DFT results

compound	space group	case	experiment	functional	remark	theoretical least direct gap [eV]
Sr5Nb4O15	P-3c1	-	optical gap 4.04 eV (at an unstated temperature, from the onset of diffuse reflectance, on a powder)	B3LYP	-	4.76
corundum-type Rh2O3	-	structure relaxed at the r²SCAN level	Rh2O3 (III, Pbca): band gap 1.2 eV	LC-ωPBE	-	8.48
LiGaS2	Pna21	-	band gap 4.15 eV	LAK	-	3.91
Ba6BiB3S12	P2_1/c	-	-	B3LYP	it relaxed far from the starting structure	3.90